* Ge2 N4 Si1 in I-42d, -1% biaxial strain in the (001) plane: MACE-MPA-0 (machine-learned potential) average volume per atom 11.0 Å³/atom
* Ga3 In1 N4 in R3m: LDA electron band mass 0.08 m_0
* C15 SrRh2: r2SCAN (remark: without LO-TO splitting) highest-frequency Γ mode without LO–TO splitting 213 1/cm
* PbSnHgS3 in I4mm: PBEsol mean density of states in a window of roughly ±0.2 eV centred on E_F 0.139 states/eV per atom
* Cd3 Pb2 Pt3 in Pmm2: PBEsol average volume per atom 20.3 Å³/atom
* As2 In3 P1 in Imm2: GFN1-xTB (tight binding) frequency of the lowest Γ-point optical mode (negative values denote imaginary frequencies) 26.33 1/cm
* Rb4SrNi3F12 in R-3m: r2SCAN total magnetic moment per atom 0.30 μB per atom
* platinum (Pt): PBE average volume per atom 15.6 Å³/atom [measured: volume = 15.09 Å³/atom (diffraction)]